Calculated properties

Ba4PSb3Zn2 [Cm] | HSE06 | E_form -1.02 eV per atom
Ni3Ti4W [P4/mmm] | PBEsol | E_form -0.28 eV per atom
Ru2Si [Fm-3m] | HSE06 | E_form -0.13 eV per atom
BaCa2S3 [P-3m1] | PBEsol | E_form -2.15 eV per atom
HfIrRuY [I4/mmm] | LDA (remark: doubtful: it includes the strain energy of another functional's geometry) | E_form -0.76 eV per atom
BaSn3Te4 [Cmmm] | PBEsol | E_form -0.61 eV per atom
CoMo6W [C2/m] | r2SCAN (remark: not the ground state) | E_form 0.09 eV per atom
Na2BeS2 [Ibam] | optB88-vdW (remark: doubtful: it includes the strain energy of another functional's geometry) | E_form -1.30 eV per atom
N2SnSr [I-42d] | RPA@r2SCAN | E_form -0.47 eV per atom
NTiW [Imma] | LDA | E_form -1.07 eV per atom
As4Ga4InSb [R3m] | PET-OMAD-S (machine-learned potential) | E_form -0.21 eV per atom
D019 Co3Mo [P6_3/mmc] | OFR2 (remark: doubtful: it includes the strain energy of another functional's geometry) | E_form -0.05 eV per atom [measured: formation enthalpy -21.2 kJ/mol (298 K, solid-electrolyte emf data)]
AuNi2Si [P4/mmm] | SCAN | E_form -0.19 eV per atom
AgHfInPd [F-43m] | vdW-DF-cx | E_form -0.41 eV per atom
Al2As6BGaIn2 [Cm] | PET-OMat-S+D3(BJ) (machine-learned potential) | E_form -0.13 eV per atom
CdHgSSe [P3m1] | r2SCAN+rVV10 | E_form -0.51 eV per atom
MgTiCuPt [F-43m] | HSE06 (remark: doubtful: it includes the strain energy of another functional's geometry) | E_form -0.58 eV per atom
Co2GaLa [R-3m] | MACE-MPA-0 (machine-learned potential) (remark: doubtful: it relaxed to a cell whose proportions differ from the given one's by over 8%) | E_form -0.33 eV per atom
Mo3Si2 [P4/mbm] | rMS-RPBEl | E_form -0.24 eV per atom
CsF3Li2 [Immm] | r2SCAN+SOC | E_form -3.01 eV per atom
Ba3CdSb4Zn [Cm] | AM05 | E_form -0.79 eV per atom
Cd3O4Zn [Pmmm] | r2SCAN | E_form -1.28 eV per atom
Pt2Zr [I4/mmm] | PBEsol | E_form -0.99 eV per atom
InSbS3 [Cmc21] | PET-OMat-S+D3(BJ) (machine-learned potential) | E_form -0.49 eV per atom